First-principles data

crystal & space group & case & functional & remark & result & experiment \\
\hline
PbSiCSn & Cm & - & MS2 & doubtful & average DOS within approximately ±0.4 eV of the Fermi level 0.297 states/eV per atom & - \\
GaAlIn4Li8As2 & C2/m & - & PBE+D3(BJ) & - & average DOS within approximately ±0.4 eV of the Fermi level 0.291 states/eV per atom & - \\
ruthenium (Ru) & Cmcm & - & DFT (PBEsol) & - & average DOS within approximately ±0.4 eV of the Fermi level 0.803 states/eV per atom; Drude ħω_p (rms average over x, y and z) 8.883 eV; orientationally averaged ρλ figure of merit 4.594 10⁻¹⁶ Ω m² & Ru (P63/mmc): product of resistivity and mean free path 5.06 10⁻¹⁶ Ω m² (film, by Fuchs' model, Fuchs-Sondheimer fit of resistivity against thickness) \\
WTaS4 & P-6m2 & neutral missing S atom (next to 3 Ta), 24-site supercell & PBE+D3(BJ) & - & average DOS within approximately ±0.4 eV of the Fermi level 0.252 states/eV per atom & - \\
Ru3LaSi2 & P6/mmm & Ba at the La position, sublattice concentration 1/9 & r2SCAN meta-GGA & - & average DOS within approximately ±0.4 eV of the Fermi level 0.411 states/eV per atom & - \\
antiperovskite Sc3AlC & Pm-3m & neutral C-on-Al antisite, 40-atom cell & LAK & - & average DOS within approximately ±0.4 eV of the Fermi level 0.218 states/eV per atom & - \\
RuRh & R-3m & neutral O interstitial, 32-atom cell & DFT (PBEsol) & - & average DOS within approximately ±0.4 eV of the Fermi level 1.083 states/eV per atom & - \\
CuTi2 & I4/mmm & Mo at the Ti position, sublattice concentration 1/18 & DFT (PBEsol) & - & average DOS within approximately ±0.4 eV of the Fermi level 0.888 states/eV per atom & - \\
C15 Ir2Y & Fd-3m & - & DFT-LDA & - & average DOS within approximately ±0.4 eV of the Fermi level 0.764 states/eV per atom & - \\
Ni4Ti4GeSi3 & Pm & Ag at the Ni position (site 1 of 4), doped with 25% silver & r2SCAN meta-GGA & doubtful: the average over energy may be far from the value at the Fermi level itself, and can even change the other way & average DOS within approximately ±0.4 eV of the Fermi level 0.533 states/eV per atom & - \\
Re3W4 & I4mm & - & LAK & - & average DOS within approximately ±0.4 eV of the Fermi level 0.606 states/eV per atom & - \\
Mg2SnCdSe4 & P4/mmm & Cl substituting for Se (next to 4 Cd and 2 Mg), 25% Cl & r2SCAN+D3(BJ) & - & average DOS within approximately ±0.4 eV of the Fermi level 0.229 states/eV per atom & - \\
molybdenum diboride (MoB2) & P63/mmc & - & DFT-LDA & - & average DOS within approximately ±0.4 eV of the Fermi level 0.277 states/eV per atom & - \\
Si6C5Ge & P1 & - & DFT (PBEsol) & - & average DOS within approximately ±0.4 eV of the Fermi level 0.102 states/eV per atom & - \\
AlTi2N3 & P-1 & - & DFT (PBE) & - & average DOS within approximately ±0.4 eV of the Fermi level 0.279 states/eV per atom & - \\
Au5Sr & P6/mmm & neutral missing Sr atom, 54-site supercell & DFT (PBE) & - & average DOS within approximately ±0.4 eV of the Fermi level 0.330 states/eV per atom & - \\
BiCuOTe & P4/nmm & Ni at the Cu position, sublattice concentration 1/8 & r2SCAN meta-GGA & - & average DOS within approximately ±0.4 eV of the Fermi level 0.202 states/eV per atom & - \\
ordered Zr0.2Ti0.8N & C2/m & Pb at the Ti position (site 2 of 2), sublattice concentration 1/12 & r2SCAN meta-GGA & - & average DOS within approximately ±0.4 eV of the Fermi level 0.384 states/eV per atom & - \\
TiHf2C3 & P-3m1 & neutral N interstitial, 24-site supercell & r2SCAN meta-GGA & - & average DOS within approximately ±0.4 eV of the Fermi level 0.181 states/eV per atom & - \\
TaMo3S8 & Pmm2 & - & r2SCAN+D3(BJ) & - & average DOS within approximately ±0.4 eV of the Fermi level 0.210 states/eV per atom & - \\
TiMoSe4 & P-6m2 & neutral Ti vacancy, 24-atom cell & DFT-LDA & doubtful & average DOS within approximately ±0.4 eV of the Fermi level 0.271 states/eV per atom & - \\
GaMnV2O6 & R3 & - & DFT-LDA & - & average DOS within approximately ±0.4 eV of the Fermi level 0.484 states/eV per atom; DOS spin polarization near EF 79.34 %; largest local magnetic moment (spin contribution) 4.061 μB & - \\
Hf4C3N & Pm-3m & Y substituting for Hf (next to 4 C and 2 N), 25% Y & DFT (PBEsol) & - & average DOS within approximately ±0.4 eV of the Fermi level 0.146 states/eV per atom & - \\
VMoTe4 & P-6m2 & neutral O interstitial, 24-site supercell & rev-vdW-DF2 & - & average DOS within approximately ±0.4 eV of the Fermi level 0.416 states/eV per atom; DOS spin polarization near EF -14.39 %; total spin moment per cell 3.556 μB; largest local magnetic moment (spin contribution) 0.849 μB & - \\
AlWNbC & P-6m2 & neutral missing Al atom (next to 6 Al and 6 Nb), 32-site supercell & DFT-LDA & - & average DOS within approximately ±0.4 eV of the Fermi level 0.482 states/eV per atom & - \\
zirconium carbosulfide MAX phase & - & Ti at the Zr position, sublattice concentration 1/16 & DFT (PBEsol) & - & average DOS within approximately ±0.4 eV of the Fermi level 0.229 states/eV per atom & - \\
Co4NbTi & F-43m & neutral H interstitial, 24-site supercell & r2SCAN meta-GGA & - & average DOS within approximately ±0.4 eV of the Fermi level 1.139 states/eV per atom; DOS spin polarization near EF 2.32 %; largest local magnetic moment (spin contribution) 1.549 μB & - \\
delta-molybdenum mononitride & P63mc & - & DFT (PBEsol) & - & average DOS within approximately ±0.4 eV of the Fermi level 0.402 states/eV per atom & - \\
Zn2MgAs2P4 & P-42m & - & DFT (PBEsol) & - & average DOS within approximately ±0.4 eV of the Fermi level 0.266 states/eV per atom & - \\
nickel oxide (NiO) & I4/mmm & Fe at the Ni position, 12.5% Fe-doped, under +2.4% (001) epitaxial strain & DFT (PBE) & not the ground state & average DOS within approximately ±0.4 eV of the Fermi level 0.661 states/eV per atom; DOS spin polarization near EF -43.76 %; total spin moment per cell 17.47 μB; largest local magnetic moment (spin contribution) 3.842 μB & - \\
Nb2CN & R-3m & - & r2SCAN meta-GGA & - & average DOS within approximately ±0.4 eV of the Fermi level 0.301 states/eV per atom & - \\
W2InLiO6 & Fm-3m & - & DFT (PBEsol) & - & average DOS within approximately ±0.4 eV of the Fermi level 0.234 states/eV per atom; G_VRH 95.44 GPa; VRH Young's modulus 250.7 GPa; max. Γ phonon freq. (computed cell) 830.2 cm-1; VRH Poisson's ratio 0.313; polycrystalline longitudinal sound velocity 6.579 km s⁻¹ & - \\